DFT results

C₈H₁₂Cl₄N₄O₂V₂ in P1̄, 1 GPa
functional: r2SCAN+rVV10
volume: 12 Å³/atom
measured: C8H12Cl4N4O2V2 (P-1) at ambient pressure: volume 13.76 Å³/atom (120 K, diffraction)

orthorhombic perovskite strontium zirconate in Pnma, +1% biaxial strain parallel to (100)
functional: DFT (PBEsol)
volume: 14 Å³/atom
measured: unstrained SrZrO3 (Pnma): volume 13.79 Å³/atom (diffraction)